ScGe3BiTe6 in R3m, #160, at a pressure of 2 GPa / rev-vdW-DF2 / average volume per atom: 28 Å³ per atom
La3Cu2Cd4 in C2/m / HSE / average volume per atom: 25 Å³ per atom
UCo2In in Fm-3m, #225 / GGA-PBEsol / average volume per atom: 16 Å³ per atom
Ti3Ga in I4/mmm, #139, biaxially strained by +2% in the (001) plane / r²SCAN / average volume per atom: 17 Å³ per atom; vs experiment: unstrained Ti3Ga (P63/mmc): volume 16.54 Å³/atom (diffraction)
HfZrO2Se2 in Pmm2, #25 / PET-MAD-S 1.6+D3(BJ) (machine-learned potential) / average volume per atom: 20 Å³ per atom
TaTiSi3C5 in Cm, #8 / r²SCAN / average volume per atom: 12 Å³ per atom
Cs6OTe2 in P-3m1, #164, at a pressure of 0.5 GPa / HSE / average volume per atom: 42 Å³ per atom
Fe3GaIn2 in P4/mmm, #123 / MACE-MPA-0 (machine-learned potential) / average volume per atom: 15 Å³ per atom
PoSbBr in P3m1, #156 / r²SCAN+rVV10 / average volume per atom: 34 Å³ per atom
RhAgPtAl5 in P3m1, #156 / GGA-PBEsol / average volume per atom: 16 Å³ per atom
C26H8F4N4S2 in P21/c, #14, at a pressure of 1.5 GPa / rVV10 / average volume per atom: 11 Å³ per atom; vs experiment: C26H8F4N4S2 (P21/c) at ambient pressure: volume 12.05 Å³/atom (298 K, diffraction)
CoSi4O10 in P4/ncc, #130 / r²SCAN+D3(BJ) / average volume per atom: 13 Å³ per atom
Hf4TiSe5Te5 in P3m1, #156 / r²SCAN+rVV10 / average volume per atom: 27 Å³ per atom
SrZn2Sb2 in P-3m1, #164, uniaxial strain ∥ [1-100]: -1.2% / GGA-PBEsol / average volume per atom: 26 Å³ per atom; vs experiment: unstrained SrZn2Sb2 (P-3m1): volume 27.06 Å³/atom (diffraction)
TiCuB in R-3m / r²SCAN / average volume per atom: 12 Å³ per atom
V3GaO8 in Cm, #8, antiferromagnetic order between adjacent (010) planes / r²SCAN / average volume per atom: 11 Å³ per atom
K2TeBrCl5 in I4mm, #107 / PET-OMat-S (machine-learned potential) / average volume per atom: 33 Å³ per atom
Nb3AlN2 in P63/mmc, #194, biaxially strained by -3% in the (0001) plane / r²SCAN / average volume per atom: 13 Å³ per atom
Ti7W5 in Cmmm, #65, biaxially strained by -3% in the (001) plane / PET-MAD-S 1.6 (machine-learned potential) / average volume per atom: 16 Å³ per atom
In3Al2P3Sb2 in Imm2, #44 / PET-OMat-S (machine-learned potential) / average volume per atom: 28 Å³ per atom
BeZnSiGeAs4 in C2, #5, ordered I-4 structure / SevenNet-0+D3(BJ) (machine-learned potential) / average volume per atom: 20 Å³ per atom
TiRh2Al5 in Cm / PET-MAD-S 1.6 (machine-learned potential) / average volume per atom: 15 Å³ per atom
NpCl3 in P63/m, #176 / MACE-MPA-0 (machine-learned potential) / average volume per atom: 26 Å³ per atom; vs experiment: volume 25.36 Å³/atom (diffraction)
Ti4PtCu3 in Pmm2, #25 / GGA-PBEsol / average volume per atom: 14 Å³ per atom